DFT results

cubic Y$_{3}$FeSb in Pm-3m by LDA (remark: without LO-TO splitting) => ω$_{max}$(Γ) 186 cm-1
monoclinic Bi$_{4}$Se$_{4}$Br$_{3}$Cl in Cm by PET-MAD-S 1.6+D3(BJ) (machine-learned potential) (remark: without LO-TO splitting) => ω$_{max}$(Γ) 198 cm-1
rhombohedral SrIn$_{2}$P$_{2}$ in R-3m by PBEsol (remark: without LO-TO splitting) => ω$_{max}$(Γ) 271 cm-1
MgBeGeSiAs4 in I-4, on the lattice of MnBeGeSiAs4 by SevenNet-0 (machine-learned potential) (remark: without LO-TO splitting) => ω$_{max}$(Γ) 469 cm-1
tetragonal LaTi$_{2}$PdIr in I4mm by MACE-MPA-0 (machine-learned potential) (remark: without LO-TO splitting) => ω$_{max}$(Γ) 236 cm-1
tetragonal PbSn$_{4}$SeTe$_{4}$ in I4/mmm by PBEsol (remark: without LO-TO splitting) => ω$_{max}$(Γ) 119 cm-1
triclinic TaNbW$_{2}$Mo$_{8}$ in P-1, +2.4% (100) biaxial strain by r²SCAN (remark: without LO-TO splitting) => ω$_{max}$(Γ) 271 cm-1
tetragonal MgCd$_{4}$O$_{5}$ in I4/m, -1% (100) biaxial strain by SevenNet-0 (machine-learned potential) (remark: without LO-TO splitting) => ω$_{max}$(Γ) 412 cm-1
tetragonal Cs$_{2}$YbCl$_{4}$ in I4/mmm, P = 1.5 GPa by r²SCAN (remark: without LO-TO splitting) => ω$_{max}$(Γ) 280 cm-1
rhombohedral TiAs$_{2}$S$_{6}$ in R3, biaxially strained by +1.5% in the (0001) plane, cell otherwise fixed by PET-OMAD-S+D3(BJ) (machine-learned potential) (remark: without LO-TO splitting) => ω$_{max}$(Γ) 404 cm-1
orthorhombic Cd$_{3}$Ag in Cmmm by HISS (remark: without LO-TO splitting) => ω$_{max}$(Γ) 150 cm-1
fluorite thorium(IV) oxide by PBEsol (remark: without LO-TO splitting) => ω$_{max}$(Γ) 451 cm-1; vs experiment: highest zone-centre phonon 466 cm⁻¹ (by Raman spectroscopy, on a single crystal)
NiSn4 in I4/mmm by MACE-MPA-0 (machine-learned potential) (remark: without LO-TO splitting) => ω$_{max}$(Γ) 168 cm-1
trigonal In$_{5}$AlAs$_{2}$Sb$_{4}$ in P3m1, +2% (0001) biaxial strain by PBEsol (remark: without LO-TO splitting) => ω$_{max}$(Γ) 332 cm-1
tetragonal LaY$_{2}$In$_{3}$ in P4/mmm by PET-OMat-S (machine-learned potential) (remark: without LO-TO splitting) => ω$_{max}$(Γ) 141 cm-1
wurtzite CdS in P63mc, +1% uniaxial strain along [0001] by PBEsol (remark: without LO-TO splitting) => ω$_{max}$(Γ) 294 cm-1; vs experiment: CdS (F-43m): highest zone-centre phonon 246 cm⁻¹ (film, 4.1 nm, 100 K, in situ resonant Raman)